RuSn2 (I4/mcm): theory against experiment

Lattice constant a. Calculations give 6.355 Å with PBEsol and 6.381 Å with r²SCAN. Experiment gives 6.389 Å (diffraction).

Lattice constant c. Calculations give 5.712 Å with PBEsol and 5.771 Å with r²SCAN. Measurements give 5.693 Å (diffraction).

Volume. Calculations give 19.31 Å³/atom with OFR2, 19.28 Å³/atom with r²SCAN+D3(BJ), 20.21 Å³/atom with SevenNet-0 (machine-learned potential), 19.26 Å³/atom with HSE06, 18.89 Å³/atom with LDA, 19.23 Å³/atom with PBEsol, 19.57 Å³/atom with r²SCAN, 21.86 Å³/atom with BLYP, 19.61 Å³/atom with optB86b-vdW, 20.07 Å³/atom with SevenNet-l3i5 (machine-learned potential), 20.09 Å³/atom with PET-OMat-S (machine-learned potential), 19.73 Å³/atom with GAM, 19.81 Å³/atom with MACE-MPA-0 (machine-learned potential) and 18.97 Å³/atom with HISS. Measurements give 19.37 Å³/atom (diffraction).